DFT results

HSE06 predicts that TiGa [Amm2] has a calculated band gap of 0.00 eV. PBEsol predicts that AlMoRh₂ [P4/mmm, #123] has a bulk modulus of 253 GPa. HSE06 predicts that CrB-type BTa (+3% shear strain between [100] and [010]) (remark: without LO-TO splitting) has a highest zone-center phonon frequency of 608 cm-1. r2SCAN gives Pd₃W [I4/mmm, #139] a lattice constant a of 3.848 Å, a lattice constant c of 7.979 Å, a density of 14.14 g/cm³, a mean distance to the nearest neighbour of 2.721 Å, a shortest distance from W to its first shell of neighbours of 2.721 Å and a longest distance from W to its first shell of neighbours of 2.771 Å. r2SCAN gives HfPdPtRh [Pmmm, #47] a volume of 15.6 Å³/atom. LDA predicts that CaCoS2O8 [C2/m] has a largest spin moment on one atom of 2.660 μB. PET-MAD-S 1.6 (machine-learned potential) predicts that S₄SeTeY₄ [C2/m, #12] has a formation energy of -2.28 eV/atom. mBEEF predicts that HfTaB4 [Pmmm] has a formation energy of -0.81 eV/atom. HSE06 predicts that KAgGeCl6 [F-43m] has a volume of 25.2 Å³/atom. HSE06 predicts that Mo3Co [Pm-3n] (on the lattice of Mo3Al) has a density of states within about 0.2 eV of the Fermi level of 0.598 states/eV per atom, a spin polarisation near the Fermi level of -1.53 % and a largest spin moment on one atom of 2.287 μB. r2SCAN gives CaCl₄In₂ [C2/m, #12] (remark: doubtful) a mean electron effective mass of 0.66 m_e. PBEsol gives Ba₂Sb [I4/mmm, #139] (-1.5% uniaxial strain along [110], other dimensions held) an energy relative to the unstrained cell of 1.346 meV/atom and a uniaxial stress, positive in tension of -0.713 GPa. Hartree-Fock+SOC predicts that F₃O₃Rb₃W [R3, #146] has a calculated band gap of 14.40 eV. HSE06 predicts that Ba2SrH3O3Br3 [R3] (+2% uniaxial strain along [11-20], other dimensions held) has a calculated smallest direct gap of 5.436 eV. r2SCAN+D4 gives post-perovskite MgO₃Si (-1% uniaxial strain along [010]) a volume of 8.0 Å³/atom. In the lab, unstrained MgO3Si (Pbca) shows a volume of 10.40 Å³/atom (diffraction). r2SCAN predicts that Ba3CaMg2 [P4/mmm] has a density of states within about 0.4 eV of the Fermi level of 1.083 states/eV per atom. HSE06 predicts that Mg4AuTl [I422] has a lowest optical phonon at the zone centre (negative if imaginary) of 50.14 cm⁻¹. HSE06+D3 gives BrGaI₂ [P1̄, #2] a longest distance from Br to its first shell of neighbours of 2.288 Å. r2SCAN+D4 predicts that zircon-type LuO₄P [I4₁/amd, #141] (+3% uniaxial strain along [001]) has a volume of 11.5 Å³/atom. Experimentally, unstrained LuO4P (I41/amd) has a volume of 11.40 Å³/atom (diffraction). B3LYP predicts that CdPb₂S₄Sn [R3̄m, #166] has a calculated smallest direct gap of 1.287 eV. HSE06 predicts that InLaSi [P6₃/mmc, #194] has a volume of 25.1 Å³/atom. LDA gives Cu₆InSb [P6̄m2, #187] a calculated band gap of 0.00 eV. rVV10 predicts that ZrVNb2N4 [P3m1] has a volume of 10.9 Å³/atom. LDA gives TiCuAl [P63/mmc] a volume of 13.9 Å³/atom. PBEsol gives ordered Ga₀.₂₅In₀.₇₅As [P3̄m1, #164] a lowest optical phonon at the zone centre (negative if imaginary) of 42.01 cm⁻¹. HSE06 predicts that SbTiZn [P4/nmm, #129] has a calculated band gap of 0.00 eV. HSE06 gives TaIrGe [F-43m] (+1.6% biaxial strain in the (110) plane) a calculated band gap of 1.57 eV. As measured, unstrained TaIrGe (cubic half-Heusler (LiAlSi-type), F-43m) has a band gap of 1.64 eV (ceramic, 300 K, UV-vis diffuse reflectance). B3PW91 gives wurtzite InSb (-4.5% biaxial strain in the (0001) plane) (remark: doubtful: the run may have ended in a false, metastable or unconverged electronic or spin state) a calculated band gap of 0.00 eV. When unstrained InSb (cubic, F-43m) is measured, the band gap is 0.18 eV (300 K). LDA gives Cs3RbS2 [P-4m2] (remark: doubtful: it includes the strain energy of another functional's geometry) a formation energy of -1.14 eV/atom. HSE06 predicts that BeAg2PbTe4 [I-42m] has a density of states within about 0.2 eV of the Fermi level of 0.196 states/eV per atom. r2SCAN predicts that CoNiP [P4/nmm, #129] has a lattice constant a of 3.449 Å, a lattice constant c of 5.520 Å, a density of 7.514 g/cm³, a mean distance to the nearest neighbour of 2.152 Å and a mean distance from P to its 5 nearest neighbours of 2.180 Å. GFN1-xTB (tight binding) gives MgPb₃Se₂Te₂ [R3m, #160] a lowest optical phonon at the zone centre (negative if imaginary) of 48.09 cm⁻¹.